Neutral Mg_La (site 3 of 3) in La5Mg6Sr [C2/m] (calculated in a cell of 24 atoms) was studied in PBEsol, where its density of states within about 0.4 eV of the Fermi level equals 1.034 states/eV per atom.

Cr5Ba5O14 [P-3m1] was studied in HSE06 (remark: not the ground state; doubtful), where its theoretical widest gap near the Fermi level equals 1.526 eV.

Within PBEsol, neutral v_Pd (next to 2 Ag and 10 Pd) in AgPd7 [Fm-3m] (Ag-rich limit, 32-atom supercell) (remark: doubtful) is found to have a formation energy of 1.4 eV.

Zn_Ga in GaCu2AuTe4 [I-42m] (1/4 substitution) was studied in HSE06, where its substitution energy equals 0.6 eV.

the Te(111) surface [Pm-3m] (film 10.9 angstroms in thickness) was studied in MVS, where its electron affinity equals 5.4 eV. When Te (P3121) is measured, the electron affinity is 4.44 eV (298 K).

Within PBEsol, the InNiPtHf(110) surface [F-43m] (film 6.8 angstroms in thickness) is found to have a work function of 4.3 eV.

Li6TaBiO8 [Fmm2] was studied in AM05 (remark: doubtful: it includes the strain energy of another functional's geometry), where its energy of mixing from Li3BiO4 and Li3TaO4 in the I-43m structure equals 0.895 meV/atom.

Within GAM, ordered Ba2Si0.5Ge0.5Te4 [Pm] is found to have a hole mass (harmonic mean over directions) of 0.468 m_e and an energy of mixing from Ba2SiTe4 and Ba2GeTe4 in the P21/m structure of 0.646 meV/atom.

Neutral v_Hf in Ni4Hf3Si2 [P31m] (calculated in a cell of 27 atoms) was studied in SCAN, where its density of states within about 0.4 eV of the Fermi level equals 0.694 states/eV per atom.

Within PBEsol, SnAg2BaTeS2Se [P1] is found to have a formation energy of -0.7 eV/atom.

Within N12, neutral H_i in WMnGa2O8 [Cmmm] (calculated in a cell of 24 atoms) is found to have a net spin moment of the cell of 5 μB and a largest spin moment on one atom of 2.572 μB.

The (010) surface of Ga2Al3PAs4 [Imm2] (8.0 Å film) was studied in PBEsol, where its surface energy equals 0.8 J/m2.

Within HISS, the ReCsF6(11-20) surface [R-3] (film 4.0 angstroms in thickness) is found to have a largest spin moment on one atom of 1.163 μB.

A neutral Au-on-In antisite (10-fold site) in AuAg4In7 [Amm2] (24-atom cell) was studied in PBEsol, where its density of states within about 0.4 eV of the Fermi level equals 0.367 states/eV per atom.

Ir2Si [Pnma] was studied in TASK, where its density of states within about 0.4 eV of the Fermi level equals 0.422 states/eV per atom.

the MnTiO4(100) surface [I-4m2] (film 5.6 angstroms in thickness) was studied in vdW-DF-C09 (remark: doubtful: it includes the strain energy of another functional's geometry), where its surface energy equals 1.1 J/m2.

ordered Mg4.5Cd0.5Au3 [P-31m] (far configuration) was studied in OFR2 (remark: doubtful: it includes the strain energy of another functional's geometry), where its interaction energy of the pair (negative for attraction) equals -0.015 eV.

Within PBEsol, neutral Cu_V (site 3 of 5) in CuV12Ge3 [Pmmm] (pure-element reservoirs, 32-atom supercell) is found to have a formation energy of 0.5 eV.

Within GLLB-SC, Ba2CP2Br2 [C2/m] (remark: doubtful) is found to have an electron effective mass of 5.56 m_e.

Neutral v_Zn in ZnRh3 [P63/mmc] (calculated in a cell of 24 atoms) was studied in r2SCAN, where its density of states within about 0.4 eV of the Fermi level equals 1.269 states/eV per atom.

Within TASK, NiEr2BaO5 [Immm] is found to have a largest spin moment on one atom of 2.845 μB. Experiment gives NiEr2BaO5 (Immm) an ordered moment of 7.9 μB (for Er, 4 K, neutron powder diffraction).

Within r2SCAN, ordered AgAlS1.5Te0.5 [C2] is found to have a theoretical widest gap near the Fermi level of 2.070 eV and a theoretical gap between filled and empty levels of 2.070 eV.

Sn substituting for Sb (6-fold site) in a sheet of Bi2Sb2S3Se3 (1 in 12) was studied in HSE12s, where its net spin moment of the cell equals 1 μB and its largest spin moment on one atom equals 0.225 μB.

Within PBEsol, Cd2Pb3S5 [C2/m] is found to have a volume of 23 Å³/atom.